Computed values

formula, symmetry, case, functional, remark, volume [Å³/atom], observed
FeGa2Al6, P-62m, spins up-up-down, LDA, -, 15.0, -
orthorhombic FeNb8, "Fmmm, No. 69", under 4 GPa, GFN1-xTB (tight binding), -, 17.2, -
rhombohedral SnCoRhTi, "R3m, No. 160", -, PBEsol, -, 14.6, -
SiO2, Ama2, at 12 GPa, Vashishta (force field), -, 11.1, SiO2 (P3221) at ambient pressure: volume 12.57 Å³/atom (diffraction)
MgNi2Al, P63/mmc, -, r²SCAN, -, 13.8, -
rhombohedral BiInNa2I6, "R3, No. 146", -, PBEsol, -, 40.4, -
InSnAs, I4mm, -, PBEsol, -, 23.6, -
La2AlLuO6, Pm, -, PBEsol, -, 16.2, -
Pd2CuSn, P4/mmm, -, LDA, -, 14.7, -
antiperovskite InLa3N, "Pm-3m, No. 221", +4.5% biaxial strain parallel to (001), vdW-DF-cx, -, 28.0, unstrained InLa3N (Pm-3m): volume 26.96 Å³/atom (diffraction)
CaCoO2, P4/mmm, at 4 GPa, rigid-ion Morse (force field), doubtful: it relaxed to a cell whose proportions differ from the given one's by over 8%, 11.8, -
orthorhombic BaSi2, -, -, PET-OMat-S (machine-learned potential), -, 29.7, volume 29.03 Å³/atom (diffraction)
triclinic C18H16N2O4, "P-1, No. 2", -, r2SCAN+D3(BJ), -, 9.2, "volume 9.92 Å³/atom (293 K, diffraction)"
α-HgS, -, under 0.5 GPa, rev-vdW-DF2, -, 23.7, HgS (P3221) at ambient pressure: volume 23.55 Å³/atom (diffraction)
triclinic GaY3Se4S2, "P1, No. 1", +1.2% biaxial strain parallel to (001), PBEsol, -, 24.4, -
Cu2InAlO4, P2/m, -, PBEsol, -, 11.7, -
trigonal Cd5HgS2Te4, "P3m1, No. 156", -, LDA, -, 29.6, -
cubic InCuIrTi, "F-43m, No. 216", -, MACE-MPA-0 (machine-learned potential), -, 15.8, -
Ti6C5O, C2/m, -, SevenNet-0 (machine-learned potential), -, 10.1, -
tetragonal InPt6Sb, "P4/mmm, No. 123", -, PBEsol, -, 16.1, -
tetragonal PbZnCdSe4, "I-4, No. 82", -, HSE06, -, 28.5, -
AsSbSeTe2, C2, at 2 GPa, PET-MAD-S 1.6 (machine-learned potential), doubtful: it relaxed to a cell whose proportions differ from the given one's by over 8%, 29.8, -
tetragonal AlHf2, "I4/mmm, No. 139", -, r²SCAN, -, 20.1, -
rhombohedral IrInF6, "R-3, No. 148", -, HSE06, -, 14.0, -
rhombohedral Se, "R-3, No. 148", under 1.5 GPa, r2SCAN+D3(BJ), -, 25.1, Se (R-3) at ambient pressure: volume 27.51 Å³/atom (diffraction)
monoclinic Au2NaRb3P2, "Pm, No. 6", -, HSE06, -, 30.1, -
orthorhombic PdMo5TiTa, "Immm, No. 71", -, PBEsol, -, 15.4, -
C24H18NPS, P-1, -, MACE-MPA-0+D3(BJ) (machine-learned potential), -, 10.7, "volume 10.67 Å³/atom (293 K, diffraction)"
monoclinic In5AgAuPd5, "Cm, No. 8", -0.5% biaxial strain parallel to (100), PBEsol, -, 19.9, -
MgGeTeO6, P312, -, r2SCAN-L, -, 10.8, -
Cu3PTe4, P-43m, -, MACE-MPA-0 (machine-learned potential), -, 26.3, -
rhombohedral SbRhF6, "R-3, No. 148", -, PBEsol, -, 15.0, -